First-principles data

C6H9Cl3N2O5Sn (P-1, #2); r²SCAN+rVV10; atomic volume 12 Å^3/atom; vs measured: volume 12.87 Å³/atom (120 K, diffraction)
Li4PbCu3F12 (Im-3); r²SCAN shifted to the HSE06 gap; long-wavelength limit of the optical refractive index n_∞ 1.58; clamped-ion dielectric permittivity ε(∞) 2.49; refractive index at 589 nm 1.59; Abbe's number 65; energy at which direct absorption first reaches 1 per micrometre 5.09 eV; calculated E_onset − E_g 0.18 eV